{"formula": "diamond cubic silicon", "sg": "Fd3̄m", "case": "Pt_Si center, net charge +1, 1 unpaired e⁻, 1E20 defects/cc, temperature 300 K, relaxation-time approx., free-carrier scattering omitted", "xc": "r2SCAN + T-matrix and Boltzmann transport", "remark": "this method missed its lab check on dopants that give free carriers; leaves out scattering by the defect's spin or reorientation; rough, as its electronic state depends on the k-points", "phonon frequency (below which 50% of the heat is carried) [THz]": 4.0, "phonon mean free path (below which 50% of the heat is carried) [nm]": 56}
{"formula": "methylated amorphous SiO2 (a model of SiOCH), with 2.8 Si-CH3 and 1.4 OH per nm², carrying the product of O-H* + Ru(EtCp)2 → O-Ru(EtCp)* + EtCpH", "case": "reaction Ru(EtCp)* + H2 → RuH(EtCp)* + H* (with that H on an atom that held the fragment), A = 1.45 nm², P = 10 Pa", "xc": "transition-state theory on r2SCAN+rVV10", "remark": "not checked against measurements; one patch of a glass that a learned potential made; the precursor's own reaction is doubtful; the product can fall back, so it assumes a further step that takes 1 s; the slab may have a lower form", "log10 of the net rate per site in s⁻¹, ignoring competing reactions (150 °C)": -16.0, "log10 of the net rate per site in s⁻¹, ignoring competing reactions (250 °C)": -14.9, "log10 of the net rate per site in s⁻¹, ignoring competing reactions (350 °C)": -14.2, "log10 of the net rate per site in s⁻¹, ignoring competing reactions (450 °C)": -13.6}
{"formula": "a free-standing (001) film of 2 cation layers cut from monoclinic (P21/c) Hf0.5Zr0.5O2", "case": "Hf and Zr in alternate planes, with 2 × (O replaced by 2 F) on each face per 27 Å² cell", "xc": "r2SCAN+rVV10", "remark": "not checked against measurements", "surface stress along the cell's 5.11 Å edge (positive if tensile) [N/m]": -0.13, "surface stress perpendicular to the cell's 5.11 Å edge (positive if tensile) [N/m]": -0.55, "magnitude of the shear surface stress along the cell's 5.11 Å edge [N/m]": 1.19}
{"formula": "gas-phase dissociative electron attachment e⁻ + SiHMe → SiH + CH3⁻", "xc": "PBE0-D3(BJ)//ωB97X-D3(BJ)", "remark": "not checked against measurements", "thermochemical threshold energy at 0 K [eV]": 3.12}
{"formula": "O atom elimination from ClOF upon gas-phase electron capture to leave the ClF⁻ anion", "xc": "r2SCAN-D4//ωB97X-D3(BJ)", "remark": "not checked against measurements", "thermochemical threshold energy at 0 K [eV]": -0.63}
{"formula": "clean (111) surface of copper", "case": "O atom (in OH; bonded to H, and to 2 Cu of the surface) of reacted H2O2 (split into 2 × OH (on Cu)), at a coverage of 1.14/nm²", "xc": "r2SCAN+rVV10", "remark": "other products may be lower", "bond length O-H [Å]": 0.96, "shortest bond length O-Cu (to the surface) [Å]": 1.97, "longest bond length O-Cu (to the surface) [Å]": 1.98, "height above the adsorbate-free surface's top heavy atom [Å]": 1.5}
{"formula": "the reaction Rh(CH2CHCH2)(CO)* → Rh(CH2CHCH2)* + CO* on Al/Rh-terminated RhAl(110)", "xc": "harmonic transition-state theory on r2SCAN+rVV10//rev-vdW-DF2", "remark": "the same calculation in rev-vdW-DF2 missed its lab check on barriers", "log10 of the forward rate constant in s⁻¹ (200 °C)": 6.1, "log10 of the forward rate constant in s⁻¹ (300 °C)": 7.2, "log10 of the forward rate constant in s⁻¹ (400 °C)": 8.0, "log10 of the backward rate constant in s⁻¹ (300 °C, per site at unit coverages)": 9.8}
{"formula": "overlayer of NH on the Si-terminated hexagonal MoSi₂(101̄1) surface", "case": "cell cross-section 1.07 nm^2", "xc": "RPBE//rev-vdW-DF2", "remark": "not checked against measurements", "mean formation energy per adsorbate (0.9 per nm², against NH3(g) and H2(g)) [eV]": -0.18, "mean formation energy per adsorbate (5.6 per nm², against NH3(g) and H2(g)) [eV]": -0.23, "mean formation energy per adsorbate (7.5 per nm², against NH3(g) and H2(g)) [eV]": -0.21, "mean formation energy per adsorbate (9.4 per nm², against NH3(g) and H2(g)) [eV]": -0.16, "mean formation energy per adsorbate (11.2 per nm², against NH3(g) and H2(g)) [eV]": -0.07}
{"formula": "pair of neutral Sr and Nb atoms in vacuum", "case": "lowest-energy state found, with respect to the isolated atoms", "xc": "scalar-relativistic Hartree-Fock", "remark": "not checked against measurements", "interaction energy (2.2 Å apart) [eV]": 2.683, "interaction energy (2.4 Å apart) [eV]": 1.346, "interaction energy (2.6 Å apart) [eV]": 0.593}
{"formula": "SrIn₂", "sg": "P6₃/mmc", "case": "DFT-r2SCAN optimised crystal structure", "xc": "r2SCAN + Boltzmann transport with a constant relaxation time", "remark": "this method missed its lab check on Hall coefficients for a constant mean free path; the mean Hall coefficient's sign depends on the scattering that is assumed; may not be converged; so anisotropic that a polycrystal's value can lie far from the mean", "ordinary weak-field Hall coefficient at 295 K (negative if electron-like) (field along a) [×10⁻¹⁰ m³/C]": 82.1, "ordinary weak-field Hall coefficient at 295 K (negative if electron-like) (field along c) [×10⁻¹⁰ m³/C]": -10.8, "ordinary weak-field Hall coefficient at 295 K (negative if electron-like) (averaged over directions) [×10⁻¹⁰ m³/C]": 51.1}
{"formula": "Ir(111)-(2×2)-O (θ = 1/4, fcc sites)", "case": "surface Ir atom (bonded to O and 9 Ir, and to O of the adsorbate; 1.1 Å below the adsorbate-free surface's top heavy atom; one of 2 alike) beside reacted H2O2 (split into 2 × OH (on Ir)), at a coverage of 0.98/nm²", "xc": "r2SCAN on r2SCAN+rVV10 geometries", "remark": "other products may be lower", "Bader charge of Ir (ground state) [e]": 0.45, "Bader charge of Ir (with the core hole, counting its charge) [e]": 0.27}
{"formula": "process NbO₂(g) + e⁻ → NbO(g) + O⁺(g) + 2e⁻", "xc": "CCSD(T)//ωB97X-D3(BJ)", "remark": "not checked against measurements; a large triples correction", "thermochemical threshold energy at 0 K [eV]": 20.15}
{"formula": "Rh₂Sb", "sg": "Pnma", "case": "short axis b, intermediate axis a, long axis c", "xc": "r²SCAN", "lattice constant a [Å]": 5.808, "lattice constant b [Å]": 4.170, "lattice constant c [Å]": 7.971, "measured": "a = 5.736, b = 4.181, c = 7.949 Å (diffraction, on the paper's own axes)"}
{"formula": "(100)-oriented HfF₄ surface", "case": "reaction Hf(SCH3)3* + F* → Hf vacancy + HfF(SCH3)3(g) at a top Hf atom (originally bonded to 6 F), 1.52 nm^2 surface supercell", "xc": "RPBE//r2SCAN+rVV10", "remark": "not checked against measurements; a state may be metastable", "desorption energy of the etch product [eV]": 0.31}
{"formula": "gas-phase reaction SiMe3Cl → SiMe3 + Cl", "xc": "a collision-limit estimate on ωB97M(2)//PBE0-D3(BJ)", "remark": "not checked against measurements", "log10 of an upper bound on the high-pressure rate constant in s⁻¹ (200 °C)": -37.4, "log10 of an upper bound on the high-pressure rate constant in s⁻¹ (300 °C)": -27.9, "log10 of an upper bound on the high-pressure rate constant in s⁻¹ (400 °C)": -21.3}
{"formula": "gaseous BCl2(OH2)", "case": "name: aquadichloroboron", "xc": "ωB97M-V//ωB97X-D3(BJ)", "change in the cation's energy on relaxing from the neutral's geometry [eV]": -1.70}
{"formula": "Ru interstitial in a-Hf₂Si₂O₅N₂", "case": "charge state q = 0, lowest-energy site per supercell, averaged over supercells", "xc": "r²SCAN", "remark": "not checked against measurements; a learned potential made the glass", "solution energy (against bulk Ru) [eV]": 2.74, "solution energy (against a free Ru atom) [eV]": -3.53}
{"formula": "gaseous InMeBr⁻", "case": "singlet, anion of: bromo(methyl)indium", "xc": "ωB97X-D3(BJ)", "zero-point energy [eV]": 0.931, "lowest harmonic wavenumber [cm-1]": 80, "highest harmonic wavenumber [cm-1]": 3095}
{"formula": "Ge_2Si≡Ge• defect near the interface of SiO₂ on unstrained Si₀.₂₅Ge₀.₇₅(001)", "case": "depth in Si₀.₂₅Ge₀.₇₅ = 0.5 Å, relative to interface 2", "xc": "HSE", "remark": "one site in one model; this method missed its lab check", "isotropic Ge-73 hyperfine coupling of the atom with the most spin (charge state 0) [MHz]": -164.6}
{"formula": "polar orthorhombic (Pca21) Hf0.5Zr0.5O2 with Y on 6.25% of the cation sites and compensating vacancies on 1.56% of the O sites", "case": "(001) film at 0% biaxial strain, one quasi-random Hf15Zr15Y2O63 cell, single domain, axis 1 the long one and 3 along the polarization as counted from fluorite", "xc": "r²SCAN", "remark": "not checked against measurements", "elastic constant C44 [GPa]": 85, "elastic constant C55 [GPa]": 77, "elastic constant C66 [GPa]": 114}
{"formula": "gaseous W(C2Me2)(CO)4⁺", "case": "doublet, cation of: (2-butyne)tetracarbonyltungsten", "xc": "ωB97X-D3(BJ)", "Hirshfeld charge on the W atom [e]": 0.29, "Hirshfeld charge on the 2-butyne ligand [e]": 0.18, "least positive Hirshfeld charge on one carbonyl ligand [e]": 0.12, "most positive Hirshfeld charge on one carbonyl ligand [e]": 0.14, "Hirshfeld spin population on the W atom": 0.55, "Hirshfeld spin population on the 2-butyne ligand": 0.02}
{"formula": "clean (111) surface of aluminum", "case": "surface Al atom (bonded to 2 Al, and to 2 O and Cl of the adsorbate; 1.2 Å above the adsorbate-free surface's top heavy atom) beside reacted MoO2Cl2 (split into ClMo (on Al), 2 × O (on Al) and Cl (on Al)), at a coverage of 0.91/nm²", "xc": "RPBE ΔSCF on r2SCAN+rVV10 geometries", "remark": "its lab check passed, but had no case like this; other products may be lower", "core-level Al 2p3/2 binding energy (from the Fermi level, calibrated to one measured line) [eV]": 73.80, "core-level Al 2p3/2 binding-energy shift (relative to the substrate's own line) [eV]": 1.16}
{"formula": "CHCOH* dissociation into COH* and CH* on Ni(111)", "xc": "harmonic transition-state theory on r2SCAN+rVV10//rev-vdW-DF2", "remark": "the same calculation in rev-vdW-DF2 missed its lab check on barriers", "log10 of the forward rate constant in s⁻¹ (200 °C)": 2.2, "log10 of the forward rate constant in s⁻¹ (300 °C)": 4.1, "log10 of the forward rate constant in s⁻¹ (400 °C)": 5.4, "log10 of the backward rate constant in s⁻¹ (300 °C, per site at unit coverages)": 5.0, "log10 of the reaction probability per collision from the gas (300 °C)": 0.0}
{"formula": "thermal ALD of PtSi on Si-terminated PtSi(011) (axes b < a < c) from Pt(CH3)2(cod), then Si2H6", "case": "doses: 10 Pa for 2 s then 100 Pa for 10 s, with 5 s purges, cod: 1,5-cyclooctadiene", "xc": "a mean-field microkinetic model on optB88-vdW//rev-vdW-DF2 (worse than guessing on published processes)", "remark": "this model missed its lab check; growth from the precursor alone may be false; the model has no sink for the precursor's carbon, so any that stays limits growth; saturation is unsure, as dense layers rebuild the surface; no growth of PtSi, with solid SiC favoured; that may be false, as this functional puts deposition too far uphill", "net Pt growth per cycle (100 °C) [atoms/nm²]": 0.00, "net Si growth per cycle (100 °C) [atoms/nm²]": 0.00}